First-principles data

Crystal & Space group & Theory & Volume [Å³/atom] & experiment \\
\hline
NbCo2 & Immm & AM05 & 12 & NbCo2 (Fd-3m): volume 12.95 Å³/atom (diffraction) \\